Calculated properties

When HgNa3 (space group No. 194) is calculated with DFT (r2SCAN), the total magnetic moment per atom is 0.00 μB/atom. We ran DFT (r2SCAN) on IrScMgLiO6 (space group No. 146) and found that its total magnetic moment per atom is 0.00 μB/atom. When TaNi2Lu3O9 (space group No. 14) is calculated with r2SCAN+U, the total magnetic moment per atom is 0.00 μB/atom. When Al2IrRh (space group No. 225) is calculated with DFT (r2SCAN), the total magnetic moment per atom is 0.00 μB/atom. When NiB2O4 (space group C2) is calculated with r2SCAN+U, the total magnetic moment per atom is 0.00 μB/atom. When ZrWSi (space group P4/nmm) is calculated with DFT-PBE, the total magnetic moment per atom is 0.00 μB/atom. We ran DFT-PBE on U2BaS4 (space group No. 122) and found that its total magnetic moment per atom is 0.86 μB/atom. We ran DFT (r2SCAN) on Ba5Fe2Po2O6 (space group I4/mmm) and found that its total magnetic moment per atom is 0.00 μB/atom. When calcium hydride (space group No. 225) is calculated with DFT-PBE, the total magnetic moment per atom is 0.00 μB/atom. When TiSnO3 (space group R3m) is calculated with r2SCAN+rVV10, the total magnetic moment per atom is 0.00 μB/atom. When MnHgF6 (space group No. 148) is calculated with r2SCAN+U, the total magnetic moment per atom is 0.38 μB/atom. When Ba3Ir4Pb4 (space group I-43m) is calculated with DFT (r2SCAN), the total magnetic moment per atom is 0.00 μB/atom. Experiment gives FeCl2 (R-3m) a saturation moment per atom of 1.467 μB (single crystal, in a saturating field, 4.2 K, saturation magnetisation above the metamagnetic transition). We ran r2SCAN+rVV10 on FeCl2 (space group P63/mmc) and found that its total magnetic moment per atom is 0.00 μB/atom. When RuCoP (space group No. 189) is calculated with r2SCAN+rVV10, the total magnetic moment per atom is 0.51 μB/atom. When V2O5 (space group C2/m) is calculated with DFT (r2SCAN), the total magnetic moment per atom is 0.00 μB/atom. We ran r2SCAN+U on FeSbF6 (space group R-3) and found that its total magnetic moment per atom is 0.00 μB/atom.